First-principles data

CAM-B3LYP gives monoclinic AuTlBr4 in C2/m ((010)-plane biaxial strain: -2.25%, cell clamped out of plane) a computed E_gap of 3.8 eV. PET-MAD-S 1.6 (machine-learned potential) predicts that tetragonal SrGeSSe in P4/mmm has a lowest q = 0 optical phonon frequency ν_opt (minus sign if imaginary) of -186.3 cm-1. r2SCAN meta-GGA gives TiPtCu2 in P4/mmm (on the lattice of HfPtCu2) a DOS within ~0.2 eV of EF of 0.833 states/eV per atom, an average Fermi velocity of 3.521 10⁵ m/s, a spin polarization near the Fermi level of 23.74 % and a maximum site-projected spin moment of 0.868 Bohr magnetons. HSE12s predicts that rhombohedral SrBi2ZrO6 in R3 (at p = 8 GPa) has a computed E_gap of 4.2 eV. SevenNet-0 (machine-learned potential) gives zinc-blende Si0.5Ge0.5 (-1% (110) biaxial strain) a volume per atom of 22 Å3/atom. HISS gives trigonal ordered Mg0.5Hg0.5S0.25Se0.75 in P3m1 a computed E_gap of 1.3 eV. r2SCAN meta-GGA gives rhombohedral ordered In0.2Ga0.8As0.4Sb0.6 in R3m (uniaxial [0001] strain of -1.5%) a lowest q = 0 optical phonon frequency ν_opt (minus sign if imaginary) of 33.74 cm-1. MS2 predicts that orthorhombic LaYRu2Co2B4 in C222 has a DOS within ~0.4 eV of EF of 0.374 states/eV per atom. r2SCAN meta-GGA predicts that hexagonal BaAgBi in P63/mmc has a computed E_gap of 0.0 eV. PBEsol+SOC gives Pt4Cu3 in R3 a DOS within ~0.2 eV of EF of 0.771 states/eV per atom. HSE06 hybrid DFT predicts that tetragonal ordered HgGe0.5Sn0.5Bi2 in I-4 has a computed E_gap of 0.0 eV. r2SCAN+rVV10 gives hexagonal palladium monotelluride (uniaxial [1-100] strain of +2.4%) a volume per atom of 22 Å3/atom. In experiments on unstrained PdTe (P63/mmc), the volume is 21.17 Å³/atom (diffraction). PET-OMat-S (machine-learned potential) gives tetragonal ordered Zr2Si0.5Sn0.5 in I422 an enthalpy of formation of -0.6 eV/atom. DD-r2SCANH predicts that pyrite-type magnesium peroxide (uniaxial [001] strain of +1.5%) has a computed minimum direct band gap of 9.037 eV. In experiments on MgO2 (Pa-3), the optical gap is 4.41 eV (nanostructure, UV-Vis absorption). HSEsol predicts that tetragonal LiLuOS in P4/nmm has a computed E_gap of 3.8 eV. HSE06+BSE gives AlNbO4 in F-43m (at 6 GPa) an EX (lowest bright state) of 4.232 eV and a n_BSE(589 nm) of 1.623. PET-OMAD-S (machine-learned potential) gives monoclinic La4BiAsSb2 in P2/m a compression modulus of 51 GPa. HSE06 hybrid DFT gives trigonal HgMg5S3Se3 in P3m1 a computed E_gap of 2.2 eV. r2SCAN meta-GGA predicts that orthorhombic TaNb2Al9 in Fmmm (remark: doubtful) has a bulk resistivity at room temperature of 25 μΩ·cm. DFT (PBEsol) gives tetragonal Ta2RhRu in P4/mmm (at the lattice parameters of Ta2RhCo) an in-plane ρλ product of 5.158 10⁻¹⁶ Ω m² and a (ρλ)_c of 7.790 10⁻¹⁶ Ω m². r2SCAN meta-GGA predicts that cubic AuCuZnAl in F-43m has an enthalpy of formation of -0.2 eV/atom. N12 gives cubic NiAlGe in F-43m a volume per atom of 14 Å3/atom. r2SCAN+D3(BJ) gives monoclinic AuSbS2 in Pm an average electron effective mass of 0.28 m0. SevenNet-l3i5 (machine-learned potential) predicts that orthorhombic Sr2CdO3 in Imm2 (+0.8% (001) biaxial strain) has a lowest q = 0 optical phonon frequency ν_opt (minus sign if imaginary) of 87.37 cm-1. HSE06 hybrid DFT gives rhombohedral Zr2AlN in R-3m (at the lattice parameters of Ti2AlN) a computed E_gap of 0.0 eV. r2SCAN meta-GGA gives monoclinic InGaAlP3 in Cc an enthalpy of formation of -0.5 eV/atom. r2SCAN meta-GGA gives tetragonal ordered Sr0.5Ca0.5La2InN in I4/mmm (uniaxial [110] strain of +2.4%) a DOS within ~0.2 eV of EF of 0.384 states/eV per atom, an E_strain of 4.660 meV per atom and a uniaxial stress (tension positive) of 2.293 GPa. WC predicts that A15 Ti3Ir has a volume per atom of 15 Å3/atom. In experiments on it, the volume is 15.71 Å³/atom (diffraction). r2SCAN+D4 predicts that rock-salt zinc oxide (uniaxial [111] strain of -1%) has a static dielectric constant ε0 of 23. Experiment gives unstrained ZnO (P63mc) a static permittivity of 8.84 (compressional-mode transducer orientation). r2SCAN meta-GGA predicts that orthorhombic ordered Cd0.5Zn0.5Te in Pmm2 has a volume per atom of 32 Å3/atom. DFT (PBEsol) gives hexagonal MoNiCu in P-6m2 a DOS within ~0.2 eV of EF of 0.385 states/eV per atom, an average Fermi velocity of 4.613 10⁵ m/s, a shear modulus (VRH average) of 111.3 GPa, an E_VRH of 289.2 GPa, an elastic stiffness c11 of 416.9 GPa and an elastic stiffness c12 of 168.8 GPa. r2SCAN meta-GGA gives monoclinic BeZnTe2 in Cm a crystal density of 5.371 g/cm^3, an average nearest-neighbor distance of 2.500 Å, a lattice parameter a of 13.77 Å, a b lattice parameter of 4.154 Å, a c of 7.230 Å and a conventional unit-cell parameter β of 99.75 degrees.